Within r2SCAN, CdGaAlSe4 (I-4) is found to have a low-frequency dielectric constant of 9.1.
T2-Mo$_5$B$_2$Si (at 7.5 GPa) was studied in PET-MAD-S 1.6 (machine-learned potential), where its cell volume per atom equals 12.2 Å^3/atom. As measured, Mo5B2Si (I4/mcm) at ambient pressure has a volume of 12.46 Å³/atom (diffraction).
Within PBEsol, LuCr4Al8 (I4/mmm) (at 4 GPa) is found to have a cell length a of 8.697 Å, a c-axis length of 4.955 Å, a calculated density of 5.306 g/cm^3, a mean nearest-neighbor separation of 2.564 Å and a ⟨d⟩ from the Cr site to its 10 NNs of 2.546 Å.
Li$_4$GeO$_4$ (P$\bar{1}$) was studied in PBEsol, where its CBM effective mass equals 0.58 m0.
Within LDA, HgCdS$_2$ (P3m1) is found to have a cell volume per atom of 24.0 Å^3/atom.
Tb$_2$Mn$_{12}$B$_7$ (Pm) was studied in PBE, where its cell volume per atom equals 10.6 Å^3/atom.
InAl$_2$N$_3$ (P3m1) was studied in PBEsol, where its calculated minimum direct energy gap equals 1.042 eV.
Ga3PAsSb (P3m1) (+1.5% biaxial strain in the (0001) plane, other dimensions held) was studied in PBEsol, where its density of states N(E) averaged over approximately E$_F$ ± 0.2 eV equals 0.035 states/eV per atom, its elastic strain energy equals 4.780 meV per atom and its average in-plane stress (tensile positive) equals 2.236 GPa.
Within WC, Tl$_2$InI$_3$ (Cmmm) (at 1.5 GPa) is found to have a CBM effective mass of 0.24 m0.
Within PBE, La$_2$Al$_3$Pb (Pmm2) is found to have a density of states N(E) averaged over approximately E$_F$ ± 0.2 eV of 0.428 states/eV per atom.
Within PET-MAD-S 1.6 (machine-learned potential), In$_3$Ga$_5$Sb$_8$ (P3m1) is found to have a C$_{44}$ of 20.99 GPa, a ν$_H$ of 0.261, an estimated Vickers hardness (empirical correlation) of 3.896 GPa, a polycrystalline longitudinal sound velocity of 3.792 km s⁻¹, a polycrystalline transverse sound velocity of 2.157 km s⁻¹ and a Debye temperature from elastic wave velocities of 226.8 K.
L12 TiAl$_3$ (Pm$\bar{3}$m) was studied in EAM (force field), where its cell volume per atom equals 17.0 Å^3/atom.
Within r2SCAN, In$_2$PBi (R3m) is found to have a density of states N(E) averaged over approximately E$_F$ ± 0.2 eV of 0.106 states/eV per atom.
Within MACE-MPA-0 (machine-learned potential), HfZr$_2$Se$_6$ (Immm) is found to have a lowest zone-centre optic mode frequency (negative when imaginary) of 33.23 cm^-1.
Mn$_2$CuZn (P4/mmm) was studied in revTPSS (remark: not the ground state), where its density of states N(E) averaged over approximately E$_F$ ± 0.2 eV equals 0.798 states/eV per atom, its ⟨v$_F$⟩ equals 3.491 10⁵ m/s, its spin polarization around the Fermi energy equals -50.55 % and its largest local magnetic moment (spin contribution) equals 3.510 μ_B.
Within LDA, MgHg$_3$Zn$_4$S$_8$ (Pm) (+1.5% uniaxial strain along [100]) is found to have a CBM effective mass of 0.09 m0.
Within PBEsol, Cs$_2$LiMoF$_6$ (Fm$\bar{3}$m) is found to have a largest local magnetic moment (spin contribution) of 2.500 μ_B.
austenite (Fe) was studied in PBE (remark: not the ground state), where its C$_{12}$ equals 149.3 GPa, its C$_{44}$ equals 182.4 GPa, its largest local magnetic moment (spin contribution) equals 1.014 μ_B, its ν$_H$ equals 0.230, its polycrystalline longitudinal sound velocity equals 6.721 km s⁻¹ and its polycrystalline transverse sound velocity equals 3.981 km s⁻¹. Experiment gives it a C12 of 122 GPa (fcc, 1428 K), a C44 of 77 GPa (fcc, 1428 K) and an ordered moment of 0.7 μB (γ (fcc), for Fe, approximate, metastable γ-Fe at low temperature). Experiment gives Fe (Im-3m) a longitudinal speed of sound of 5950 m/s (293 K) and a transverse speed of sound of 3.26 km/s (polycrystal). Experiment gives Fe (α, Im-3m) a Poisson's ratio of 0.29 (298 K).
SnGeSi$_4$ (P3m1) was studied in RPBE, where its calculated bandgap equals 0.26 eV.
Within MACE-MPA-0 (machine-learned potential), SnGeSi2O8 (Imm2) is found to have a formation energy per atom of -2.20 eV atom⁻¹.
Zn2Hg2S3Se (Pmm2) (+1.6% uniaxial strain along [100]) was studied in HSE06@PBE, where its calculated minimum direct energy gap equals 1.152 eV.
Within HSE06@PBE, Na$_2$Zn$_2$O$_3$ (P4$_3$2$_1$2) is found to have a calculated minimum direct energy gap of 3.020 eV.
CoNiAl2 (Fm-3m) was studied in PBEsol, where its density of states N(E) averaged over approximately E$_F$ ± 0.2 eV equals 0.559 states/eV per atom, its ⟨v$_F$⟩ equals 4.214 10⁵ m/s, its spin polarization around the Fermi energy equals -20.29 % and its largest local magnetic moment (spin contribution) equals 0.632 μ_B.
Within SevenNet-l3i5 (machine-learned potential), TiW$_2$TaSi$_4$ (Pmm2) (remark: without LO-TO splitting) is found to have a highest phonon wavenumber at q = 0 (without LO–TO splitting) of 366 cm^-1.